Computed values

Sn2Si4CGe5 (space group P1) by PET-OMAD-S (machine-learned potential) => bulk modulus B 73 GPa
Cd3ZnSe4 (space group Pm) by DFT (LDA) => calculated bandgap energy 0.69 eV
CdCl2-type NiCl2 (space group R-3m) by vdW-DF-C09 => lowest ω_opt(Γ) (< 0 if imaginary) 174.8 cm-1
tungsten(IV) telluride, two-dimensional crystal by DFT-PBEsol (remark: without LO-TO splitting) => highest optical phonon frequency at Γ 247 cm-1
MgCdZnO3 (space group P3m1), +2% biaxial strain parallel to (11-20), zero out-of-plane strain by GW (G₀W₀@PBE) => calculated bandgap energy 2.05 eV
TiSiC2 (space group P63mc), -4.5% uniaxial strain along [1-100], other dimensions held by DFT-PBE => calculated bandgap energy 0.81 eV
rock-salt lead monoselenide, -1% (111) biaxial strain by PET-OMAD-S (machine-learned potential) => strain energy Es 0.782 meV per atom, average of the two in-plane principal stresses (tension taken as positive) -0.455 GPa
Mo2SSe3, two-dimensional crystal, uniaxial strain of +1.5% parallel to the shortest primitive vector by DFT-PBEsol => lateral strain ε_lat (in-plane) -0.338 %
TaNbC (space group P3m1) by PET-OMAD-S (machine-learned potential) => bulk modulus B 209 GPa
Ni3Ag3Sb2 (space group P4mm) by DFT-PBE => near-Fermi-level density of states (DOS, window half-width ≈ 0.2 eV) 0.715 states/eV per atom
copper disulphide (space group Pnnm), +0.5% axial strain in the [100] direction by revPBE => near-Fermi-level density of states (DOS, window half-width ≈ 0.2 eV) 0.468 states/eV per atom, strain energy Es 0.117 meV per atom, uniaxial tensile stress (negative in compression) 0.430 GPa
MgAg (space group R-3m), -3% biaxial strain in the (0001) plane by DFT (LDA) => ε⊥ (normal to the (0001) plane) 1.873 %
Ni3Cu4 (space group C2/m), +1.5% uniaxial strain along [010] by MEAM (force field) => strain energy Es 1.385 meV per atom, uniaxial tensile stress (negative in compression) 2.510 GPa
TiNbRh4 (space group F-43m) by DFT-PBEsol => density 10.13 g/cm^3, average nearest-neighbor distance 2.661 Å, unit-cell edge length a 7.127 Å, avg. NN distance at the Rh site (6 neighbors) 2.520 Å
TiSi3O8 (space group C2/m) by DFT-PBE (remark: without LO-TO splitting) => highest optical phonon frequency at Γ 862 cm-1
vanadium(IV) oxide(R) by DFT-PBE => atomic volume 10.1 A^3/atom; vs experiment: volume 9.77 Å³/atom (diffraction)
GaAlAsSb (space group Pmm2), -3% (001) biaxial strain by DFT-PBE => largest Al–ligand distance in the first coordination shell 2.637 Å, ε⊥ (normal to the (001) plane) 2.647 %
BiSbTe3, sheet by TPSS => electron affinity 4.39 eV
SrAl2HfO6 (space group I-42m) by DFT-PBEsol => electron effective mass m* 1.15 m₀
InLiO (space group P4/mmm), at 2.5 gigapascals by PET-MAD-S 1.6 (machine-learned potential) (remark: without LO-TO splitting) => highest optical phonon frequency at Γ 369 cm-1
CuPt (space group P-6m2), same cell size and shape as NiPt by DFT (LDA) => calculated bandgap energy 0.00 eV
HfTa3 (space group Cmmm), +1.5% uniaxial strain along [001] by DFT-PBEsol => atomic volume 18.6 A^3/atom
MoAu7 (space group Im-3m) by revPBE => net magnetic moment μ 0.48 Bohr magnetons per atom
Cd6Se5Te (space group P3m1) by Stillinger-Weber (force field) => atomic volume 28.7 A^3/atom
WMoSi4 (space group Cmme), -2% (010) biaxial strain by DFT-PBEsol => near-Fermi-level density of states (DOS, window half-width ≈ 0.4 eV) 0.128 states/eV per atom, strain energy Es 17.85 meV per atom, average of the two in-plane principal stresses (tension taken as positive) -10.99 GPa
Co2Ni2Ru (space group R-3m) by PET-OMat-S (machine-learned potential) (remark: not the ground state) => bulk modulus B 192 GPa
Hg4Sn2S5Te (space group P3m1), at 2 GPa by DFT-PBE => near-Fermi-level density of states (DOS, window half-width ≈ 0.4 eV) 0.253 states/eV per atom
Hf2Zr3C5 (space group R-3m) by DFT-PBEsol => atomic volume 12.5 A^3/atom
magnesium hafnate (space group C2/m) by DFT-PBEsol => avg. NN distance at the Hf site (6 neighbors) 2.098 Å
CuCo2 (space group P-3m1) by DFT-PBEsol => atomic volume 10.7 A^3/atom
GeSi11 (space group R3) by DFT (LDA) => formation energy 0.01 eV atom⁻¹
W4VN5 (space group I4/m), at 1.5 gigapascals by MACE-MPA-0 (machine-learned potential) => atomic volume 10.0 A^3/atom